DFT results

compound; symmetry; system; theory; result; experimental value
SnSi13; #8; -; DFT-PBEsol; "lattice parameter a 6.741 angstrom; lattice parameter b 3.892 angstrom; cell parameter along the c axis 22.45 angstrom"; -
In4TeSe2S; #156; N_S, 1 in 4; PBE+D3(BJ); "lattice parameter a 4.042 angstrom; cell parameter along the c axis 16.29 angstrom; average bond length at the dopant site (3 nearest neighbors) 2.165 angstrom; change in average atomic volume -3.046 %"; -
1T-titanium(IV) selenide; -; -; r2SCAN+D3(BJ); "lattice parameter a 3.537 angstrom; cell parameter along the c axis 6.028 angstrom; density 5.232 g/cm³; mean NN distance 2.546 angstrom; mean interlayer distance 6.028 angstrom"; a = 3.54, c = 5.99 Å (CdI2 type (C6)), density 5.26 g/cm³ (hexagonal)
MoReS3Te; #156; Cl_S (site 3 of 3), 16.7% Cl; PBE+D3(BJ); "lattice parameter a 3.174 angstrom; cell parameter along the c axis 12.86 angstrom; average bond length at the dopant site (3 nearest neighbors) 2.578 angstrom; change in average atomic volume 1.142 %"; -
Sn3SiGe4; #215; Sb_Sn, 1 in 12; DFT (LDA); "lattice parameter a 5.932 angstrom; average bond length at the dopant site (4 nearest neighbors) 2.657 angstrom; change in average atomic volume 0.844 %"; -
Fe3Pt2Ni3; P-4m2; Ga substituting for Fe (next to 4 Fe, 4 Ni and 4 Pt), 16.7% Ga; DFT-PBE; "lattice parameter a 3.690 angstrom; cell parameter along the c axis 7.499 angstrom; average bond length at the dopant site (12 nearest neighbors) 2.656 angstrom; change in average atomic volume 1.081 %"; -
MnPd2Li; #225; Bi_Li, 1 in 8; DFT-PBEsol; "lattice parameter a 6.081 angstrom; average bond length at the dopant site (8 nearest neighbors) 2.733 angstrom; change in average atomic volume 3.372 %"; -
CdZn5S6; P3m1; -; DFT-PBE; "lattice parameter a 3.900 angstrom; cell parameter along the c axis 19.27 angstrom"; -
HfMoCN; #156; Sn_Mo, 11.1% Sn; DFT (LDA); "lattice parameter a 2.980 angstrom; cell parameter along the c axis 5.707 angstrom; average bond length at the dopant site (6 nearest neighbors) 2.328 angstrom; change in average atomic volume 1.983 %"; -
Mo2SSe2Te; #156; As_Se (site 1 of 2), 1 in 8; r2SCAN+D3(BJ); "lattice parameter a 3.338 angstrom; cell parameter along the c axis 12.84 angstrom; average bond length at the dopant site (3 nearest neighbors) 2.529 angstrom; change in average atomic volume -1.079 %"; -
Ga2TeSe; #164; -; PBE+D3(BJ); "lattice parameter a 3.933 angstrom; cell parameter along the c axis 32.55 angstrom; density 5.269 g/cm³; mean NN distance 2.517 angstrom; mean interlayer distance 8.138 angstrom"; -
InB5N6; #8; C_N (site 4 of 4), 16.7% C; rev-vdW-DF2; "lattice parameter a 4.498 angstrom; lattice parameter b 7.717 angstrom; cell parameter along the c axis 6.663 angstrom; average bond length at the dopant site (3 nearest neighbors) 1.582 angstrom; change in average atomic volume 3.784 %"; -
SiGe; #164; Pb_Ge (site 2 of 3), 16.7% Pb; DFT-PBE; "lattice parameter a 4.009 angstrom; cell parameter along the c axis 20.00 angstrom; average bond length at the dopant site (4 nearest neighbors) 2.619 angstrom; change in average atomic volume 5.944 %"; -
NbSnS2Se2; #156; Sb_S (next to 3 Nb), 1 in 8; PBE+D3(BJ); "lattice parameter a 3.589 angstrom; cell parameter along the c axis 11.77 angstrom; average bond length at the dopant site (3 nearest neighbors) 2.848 angstrom; change in average atomic volume 0.888 %"; -
bismuth(V) fluoride; #87; -; PBE+D3(BJ); "lattice parameter a 6.573 angstrom; cell parameter along the c axis 4.338 angstrom; density 5.386 g/cm³; mean NN distance 2.027 angstrom; mean separation ⟨d⟩ between bismuth and its 6 closest neighbors 2.055 angstrom"; a = 6.581, c = 4.229 Å (diffraction), density 5.4 g/cm³ (tetragonal)
Si2GeSn; Pmm2; In substituting for Si (next to 2 Ge and 2 Si), 1 in 16; DFT-PBEsol; "lattice parameter a 4.078 angstrom; lattice parameter b 4.102 angstrom; cell parameter along the c axis 5.820 angstrom; average bond length at the dopant site (4 nearest neighbors) 2.589 angstrom; change in average atomic volume 1.668 %"; -
YCuAsP; P4/nmm; -; DFT-PBEsol; "lattice parameter a 3.780 angstrom; cell parameter along the c axis 9.637 angstrom; density 6.231 g/cm³; mean NN distance 2.580 angstrom; minimum distance between any two atoms 2.397 angstrom"; -
Cd10SSe9; P1; I substituting for Se (site 8 of 9), 1 in 18; DFT-PBEsol; "lattice parameter a 4.308 angstrom; lattice parameter b 7.466 angstrom; cell parameter along the c axis 17.82 angstrom; average bond length at the dopant site (4 nearest neighbors) 2.972 angstrom; change in average atomic volume 2.219 %"; -
AlNbTe4; #10; -; PBE+D3(BJ); "lattice parameter a 6.293 angstrom; lattice parameter b 3.676 angstrom; cell parameter along the c axis 6.877 angstrom; density 6.581 g/cm³; mean NN distance 2.756 angstrom; interaxial angle β in the conventional cell 90.89 °"; -
Mo4S3Se5; #156; -; r2SCAN+D3(BJ); "lattice parameter a 3.250 angstrom; cell parameter along the c axis 25.50 angstrom"; -
SnSi3; P1; P substituting for Si (site 9 of 9), 1 in 18; DFT-PBEsol; "lattice parameter a 3.963 angstrom; lattice parameter b 7.023 angstrom; cell parameter along the c axis 10.67 angstrom; average bond length at the dopant site (4 nearest neighbors) 2.488 angstrom; change in average atomic volume -1.118 %"; -
Ti2GeSi3; C222; Al substituting for Si (next to 3 Ge, 6 Si and 5 Ti), 1 in 12; DFT-PBEsol; "lattice parameter a 8.293 angstrom; lattice parameter b 8.597 angstrom; cell parameter along the c axis 4.834 angstrom; average bond length at the dopant site (14 nearest neighbors) 2.848 angstrom; change in average atomic volume 1.058 %"; -
MgFeF4; #65; -; DFT-PBEsol; "lattice parameter a 6.674 angstrom; lattice parameter b 6.821 angstrom; cell parameter along the c axis 3.025 angstrom; density 3.765 g/cm³; mean NN distance 1.996 angstrom; minimum distance between any two atoms 1.983 angstrom"; -
TaSi4C5; P3m1; P substituting for C (site 3 of 5), 1 in 20; DFT-r2SCAN; "lattice parameter a 3.147 angstrom; cell parameter along the c axis 13.29 angstrom; average bond length at the dopant site (4 nearest neighbors) 2.237 angstrom; change in average atomic volume 2.273 %"; -